Simulation summary

CBr2Se4 in Pna21 (at 0.5 GPa) was studied in MACE-MPA-0+D3(BJ) (machine-learned potential) (remark: doubtful: it relaxed to a cell whose proportions differ from the given one's by over 8%; without LO-TO splitting), where its highest Γ-point phonon frequency equals 744 cm⁻¹. Within rigid-ion Morse (force field), BaFe2O6Sn in P4/mmm (remark: without LO-TO splitting) is found to have a highest Γ-point phonon frequency of 847 cm⁻¹. Within r²SCAN+D3(BJ), C8H12 in C2/c (remark: without LO-TO splitting) is found to have a highest Γ-point phonon frequency of 3211 cm⁻¹. Within PET-OMat-S (machine-learned potential), Co2Ir12Ni in I4/m (remark: without LO-TO splitting) is found to have a highest Γ-point phonon frequency of 213 cm⁻¹. Within HSE06, α-NbO2 in I41/a (remark: without LO-TO splitting) is found to have a highest Γ-point phonon frequency of 834 cm⁻¹. Within r²SCAN+D3(BJ), C10H16O5 in P1 (at 0.5 GPa) (remark: without LO-TO splitting) is found to have a highest Γ-point phonon frequency of 3497 cm⁻¹. LuNi2O6Ta in R3 was studied in PBEsol (remark: without LO-TO splitting), where its highest Γ-point phonon frequency equals 724 cm⁻¹. HgLiRbTe2 in I-4m2 was studied in r2SCAN (remark: without LO-TO splitting), where its highest Γ-point phonon frequency equals 266 cm⁻¹. Within vdW-DF3-opt2, Ca2Ti2O5 in P4/mmm (remark: without LO-TO splitting) is found to have a highest Γ-point phonon frequency of 625 cm⁻¹. C5H10N10S2 in P-1 was studied in HSE06+D3(BJ) (remark: without LO-TO splitting), where its highest Γ-point phonon frequency equals 3177 cm⁻¹. Within MACE-MPA-0 (machine-learned potential), CaCo2O3 in Cmmm (remark: without LO-TO splitting) is found to have a highest Γ-point phonon frequency of 417 cm⁻¹. GaLuSn2 in P4/nmm was studied in HISS (remark: without LO-TO splitting), where its highest Γ-point phonon frequency equals 165 cm⁻¹. Fe12Mn3Ni in Pm-3m was studied in PBEsol (remark: without LO-TO splitting), where its highest Γ-point phonon frequency equals 330 cm⁻¹. Co4IrNi3 in P2/m was studied in SevenNet-l3i5 (machine-learned potential) (remark: without LO-TO splitting), where its highest Γ-point phonon frequency equals 318 cm⁻¹. Within PBEsol, CsLi3O12Ta4 in Im-3 (remark: without LO-TO splitting) is found to have a highest Γ-point phonon frequency of 847 cm⁻¹. CrSe6Zr3 in R-3 was studied in PET-OMat-S (machine-learned potential) (remark: without LO-TO splitting), where its highest Γ-point phonon frequency equals 255 cm⁻¹. Within PBEsol, NiPd2Si4 in R-3m (remark: without LO-TO splitting) is found to have a highest Γ-point phonon frequency of 357 cm⁻¹. CrCu2GeSe4 in I-42m was studied in PET-OMat-S (machine-learned potential) (remark: without LO-TO splitting), where its highest Γ-point phonon frequency equals 237 cm⁻¹. Within PET-MAD-S 1.6 (machine-learned potential), BiCd2Rb2Sb in P4mm (remark: without LO-TO splitting) is found to have a highest Γ-point phonon frequency of 132 cm⁻¹. Within PBEsol, Ag4Au5Zn in P2/m (remark: without LO-TO splitting) is found to have a highest Γ-point phonon frequency of 169 cm⁻¹. Within HSE06, FO2Pd in C2221 (remark: without LO-TO splitting) is found to have a highest Γ-point phonon frequency of 1159 cm⁻¹. Within CHGNet 0.3.0 (machine-learned potential), CaMn2NbO6 in P1 (remark: without LO-TO splitting) is found to have a highest Γ-point phonon frequency of 634 cm⁻¹. Na2NiS2 in Ibam was studied in PET-OMat-S (machine-learned potential) (remark: not the ground state; without LO-TO splitting), where its highest Γ-point phonon frequency equals 303 cm⁻¹. Within PBEsol, AgCu2Sc2 in I4/mmm (remark: without LO-TO splitting) is found to have a highest Γ-point phonon frequency of 233 cm⁻¹. Within SevenNet-l3i5 (machine-learned potential), PdNi4In in P-6m2 (remark: without LO-TO splitting) is found to have a highest Γ-point phonon frequency of 242 cm⁻¹. La2Pd4SiSn3 in P-4m2 was studied in PBEsol (remark: without LO-TO splitting), where its highest Γ-point phonon frequency equals 249 cm⁻¹. Within PET-MAD-S 1.6 (machine-learned potential), Pt6TiZn in P4/mmm (remark: without LO-TO splitting) is found to have a highest Γ-point phonon frequency of 243 cm⁻¹. In the lab, unstrained Ba2O6UZn (Fm-3m) shows a highest zone-centre phonon of 762 cm⁻¹ (powder, Raman). Within PBEsol, Ba2O6UZn in Fm-3m ((001) biaxial strain, ε = +3%) (remark: without LO-TO splitting) is found to have a highest Γ-point phonon frequency of 729 cm⁻¹. Within HSE06, CrNTi in P4/nmm (remark: without LO-TO splitting) is found to have a highest Γ-point phonon frequency of 639 cm⁻¹. Pb6S5Se in C2/m was studied in SevenNet-l3i5 (machine-learned potential) (remark: without LO-TO splitting), where its highest Γ-point phonon frequency equals 212 cm⁻¹. Within PBEsol, Hg3S2Te in P63mc (remark: without LO-TO splitting) is found to have a highest Γ-point phonon frequency of 267 cm⁻¹. Within HSE06, Mo5NbTa2 in I4/mmm (remark: without LO-TO splitting) is found to have a highest Γ-point phonon frequency of 275 cm⁻¹.